First-principles data

Compound  Space group  System  Method  Result  measured
ZrPt3Si2Ge2  Pm  -  DFT (r2SCAN)  a-axis lattice constant 5.780 Å; unit-cell edge length b 3.749 Å; cell length c 6.296 Å; mass density 10.69 g/cm3; average nearest-neighbour interatomic distance 2.486 Å; interaxial angle β in the conventional cell 91.08 degrees  -
Ta2O4S  C2/m  at 3 GPa  DFT-PBEsol  a-axis lattice constant 8.358 Å; unit-cell edge length b 7.322 Å; cell length c 5.849 Å; mass density 5.363 g/cm3; average nearest-neighbour interatomic distance 1.950 Å; min. O–1NN distance 1.853 Å  -
hexagonal-diamond Ge  #194  -  DFT-PBE  a-axis lattice constant 4.056 Å; cell length c 6.690 Å; mass density 5.061 g/cm3; average nearest-neighbour interatomic distance 2.488 Å; min. Ge–1NN distance 2.488 Å; distance from germanium to the furthest atom in its first coordination sphere 2.504 Å  Ge (Fd-3m): density = 5.323 g/cm³ (at STP); Ge (P63/mmc): a = 3.986, c = 6.577 Å (nanostructure, synchrotron X-ray diffraction)
BaTiO2S  #25  (010) plane strained biaxially by -1.6%  DFT-PBEsol  a-axis lattice constant 3.649 Å; unit-cell edge length b 4.793 Å; cell length c 4.809 Å; mass density 4.921 g/cm3; average nearest-neighbour interatomic distance 2.154 Å; min. Ba–1NN distance 2.969 Å  -
Bi3SbTe6  -  2D sheet, uniaxial strain εxx = +2.4%, x ∥ shortest lattice vector  DFT-PBE  a-axis lattice constant 4.494 Å; unit-cell edge length b 7.569 Å; average nearest-neighbour interatomic distance 3.084 Å; distance between the outermost atomic planes 7.479 Å; min. Te–1NN distance 2.968 Å; distance from tellurium to the furthest atom in its first coordination sphere 3.302 Å  -
In5GaN6  #157  uniaxial strain ∥ [1-100]: +1%  DFT (LDA)  a-axis lattice constant 6.011 Å; cell length c 5.563 Å; mass density 6.991 g/cm3; average nearest-neighbour interatomic distance 2.052 Å; min. In–1NN distance 2.120 Å; distance from indium to the furthest atom in its first coordination sphere 2.169 Å  -
Ti4NbN5  C2/m  -  DFT (r2SCAN)  a-axis lattice constant 10.04 Å; unit-cell edge length b 3.017 Å; cell length c 7.423 Å; mass density 6.019 g/cm3; average nearest-neighbour interatomic distance 2.108 Å; interaxial angle β in the conventional cell 119.6 degrees  -
SnGe3Si2N8  Pm  +0.75% uniaxial strain along [100]  DFT-PBE  a-axis lattice constant 8.073 Å; unit-cell edge length b 3.100 Å; cell length c 8.132 Å; mass density 4.739 g/cm3; average nearest-neighbour interatomic distance 1.813 Å; min. N–1NN distance 1.754 Å  -